How well do first-principles methods describe C6H13NO2 (P1)?

Volume. Calculations give 7.62 Å³/atom with r²SCAN+rVV10. Experiment gives 8.20 Å³/atom (150 K, diffraction) and 8.07 Å³/atom (150 K, diffraction).